First-principles data

Ni3Sn(PO4)4(001) surface in Pm, #6, O termination above P, O, 2 O and Ni, from the bulk band edges | HSE (remark: The electron affinity lies outside the usual range, so it may be wrong) | electron affinity (EA) 9.24 eV
Mg2ZnSb2(01-11) surface in P3m1, #156, Sb termination above Mg, from the bulk band edges | r²SCAN | valence band maximum below the vacuum level 4.61 eV
TlCuThSe3 in Cmcm, #63, missing Tl atom | HSE | acceptor level (0/-) above Ev 0.03 eV | acceptor level (0/-) below Ec 2.23 eV
Ti2FePtSb2 in I-42d, #122, C atom occupying a Sb lattice site | r²SCAN with HSE06 band edges (remark: further charges may be stable) | double donor level (2+/+) above Ev 0.47 eV | double donor level (2+/+) below Ec 1.13 eV | transition level (+/-) above Ev 0.70 eV | transition level (+/-) below Ec 0.90 eV
chalcopyrite In0.5Al0.5As in I-42d, #122, Si atom occupying an Al lattice site, in the growth that favours it most | r²SCAN+rVV10 with HSE06 band edges | formation energy (EF = Eg/2) 0.23 eV
ilmenite-type LiNbO3 in R-3, #148, interstitial O | HSE | transition level (4+/3+) above Ev 0.28 eV | transition level (4+/3+) below Ec 5.21 eV | triple donor level (3+/2+) above Ev 1.06 eV | triple donor level (3+/2+) below Ec 4.43 eV | double donor level (2+/+) above Ev 1.39 eV | double donor level (2+/+) below Ec 4.10 eV
Sb2S6O21 in P-1, #2, N atom occupying an O lattice site, site 2i at 0.38 0.09 0.09 | r²SCAN+rVV10 with HSE06 band edges | zero-phonon line energy E_ZPL for capture of an electron by the defect with charge 0 4.57 eV | lattice relaxation energy for electron capture by the 0 charge state 1.88 eV | average phonon energy for electron capture in charge state 0 81 meV | classical barrier for nonradiative electron capture in the 0 charge state 0.97 eV | peak emission energy Eem for electron capture at charge 0 (if radiative) 2.69 eV | emission linewidth at 300 K for electron capture by the 0 charge state 0.96 eV
GeSb2Te4 in R3m, Sb vacancy, site 3a at 0 0 0.57 | r²SCAN+rVV10 with HSE06 band edges (remark: Its formation energy is below zero at every Fermi level, so either the crystal takes up this defect in bulk, or a competing phase that would limit it isn't listed) | acceptor level (0/-) above Ev 0.00 eV | acceptor level (0/-) below Ec 0.40 eV | double acceptor level (-/2-) above Ev 0.00 eV | double acceptor level (-/2-) below Ec 0.40 eV | triple acceptor level (2-/3-) above Ev 0.01 eV | triple acceptor level (2-/3-) below Ec 0.39 eV
Pr2AlGe6(110) surface in C2/m, #12, 2 Ge termination above Ge | r²SCAN | shift of the outer Ge atoms toward the vacuum, relative to the slab midplane -0.17 Å
monoclinic ZrO2, Sr atom occupying a Zr lattice site next to a C atom occupying an O lattice site | PBE0 | binding energy (C_{O}^{••} + Sr_{Zr}′′ ⇌ (C_{O}–Sr_{Zr})^{×}, positive means attraction) 1.42 eV | binding energy (C_{O}^{•} + Sr_{Zr}′′ ⇌ (C_{O}–Sr_{Zr})′, positive means attraction) 1.04 eV | binding energy (C_{O}^{×} + Sr_{Zr}′′ ⇌ (C_{O}–Sr_{Zr})′′, positive means attraction) 0.49 eV | binding energy (C_{O}′′ + Sr_{Zr}′′ ⇌ (C_{O}–Sr_{Zr})′′′′, positive means attraction) -1.46 eV
h-ZrRuAs(11-21) surface, 2 As termination above 2 Zr and, on the other side, RuAs termination above Zr | r²SCAN | avg. surface energy γs 1.47 J/m^2 | directionally averaged mean tensile surface stress f 1.5 N/m
epsilon-Ag2V4O11 in C2/m, C on O's site, site 4i at 0.32 0 0.36 | HSE | transition level (4+/3+) above Ev 0.89 eV | transition level (4+/3+) below Ec 1.01 eV
GaAl7O12 in R-3, Si on Al's site, site 6c at 0 0 0.35 | r²SCAN with HSE06 band edges (remark: further charges may be stable) | number of unpaired electrons in the +1 charge state 0.00 | number of unpaired electrons in the 0 charge state 1
Ba4ErRu3O12 in Cm, (11-1) surface, ending in BaO over BaO3 | r²SCAN (remark: 4f moments left out) | local magnetic moment of the topmost Ru atoms 1.15 Bohr magnetons
Ba2Rh3IrGe4(101) surface in P-4m2, #115, half a layer of Ba termination above RhIr | r²SCAN | work function 2.64 eV
Bi3SbO7 in P-1, #2, Cr atom occupying a Sb lattice site, site 1a at 0 0 0, in the growth that favours it most | r²SCAN with HSE06 band edges | defect formation energy at the valence band maximum (q = +1) 0.41 eV | defect formation energy at the valence band maximum (q = 0) 1.22 eV | defect formation energy at the valence band maximum (q = -1) 2.61 eV | defect formation energy at the valence band maximum (q = -2) 4.32 eV
wurtzite-stannite Cu2CdGeSe4, Sb atom occupying a Ge lattice site | r²SCAN with HSE06 band edges | 300 K emission peak width (FWHM) for capture of a VBM hole by the 0 charge state 0.21 eV
ordered K1.25Na0.75MoO4 in P1, #1, missing O atom, site 1a at 0.76 0.05 0.67, in the growth that favours it most | r²SCAN with HSE06 band edges (remark: further charges may be stable) | formation energy (EF = Eg/2) -0.20 eV
InP3 in R-3m | r²SCAN | volume 20.4 Å³/atom [lab value: volume = 19.79 Å³/atom (diffraction)]
Si, C interstitial next to a substitutional Pt impurity | HSE (remark: Pt_Si–C_i(0) can rearrange into a lower defect; the host may rearrange around Pt_Si–C_i(0); Pt_Si–C_i can rearrange into a lower defect) | donor level (+/0) above Ev 0.22 eV | donor level (+/0) below Ec 0.92 eV | acceptor level (0/-) above Ev 0.62 eV | acceptor level (0/-) below Ec 0.53 eV
GaAs, migration of the Au interstitial, 1+ charge state | RPA+ on HSE06's orbitals | 3D migration barrier 0.22 eV
NiFe(PO4)2 in R3, #146 | r²SCAN | Js 0.50 T | spin polarization at EF 100 %
M-LiTa3O8, W atom occupying a Ta lattice site, site 4e at 0 0.67 0.25 | DD-RSH-CAM | 300 K emission peak width (FWHM) for capture of a VBM hole by the 0 charge state 0.76 eV
Cd4TeSeS2 in I-42m, Li on Cd's site, in the growth that favours it most | r²SCAN+rVV10 with HSE06 band edges | formation energy (EF = Eg/2) 0.57 eV